Simulation summary

crystal; symmetry; case; method; cell volume per atom [Å³/atom]; experiment
(NH4)4NbW4O15; P-4; -; DFT-r2SCAN; 7.7; -
SnS; Ama2; -; r2SCAN+rVV10; 24.4; SnS (Pnma): volume = 24.19 Å³/atom (diffraction)
Mg15Al2N2; P3m1; -; DFT-r2SCAN; 19.7; -
LiInS2; Fd-3m; -; DFT-r2SCAN; 18.8; LiInS2 (Pna21): volume = 22.43 Å³/atom (diffraction)
GdNbO3; P2_1; -; DFT-r2SCAN; 13.0; -
NbIrGe; Pnma; -; r2SCAN+rVV10; 15.5; volume = 15.52 Å³/atom (diffraction)
Li19Cu2Zn3Si8; R3m; -; DFT-r2SCAN; 13.7; -
In2WO4; Cm; no spin; DFT-r2SCAN; 20.7; -
MgCu2Zn; Fm-3m; -; DFT-r2SCAN; 13.5; -
Ag4MgBeSi2Se8; P-4; -; DFT-r2SCAN; 23.7; -
Ti2TaB4; Imm2; -; DFT-r2SCAN; 9.9; -
Ti3VB4CO; R3m; -; DFT-r2SCAN; 8.9; -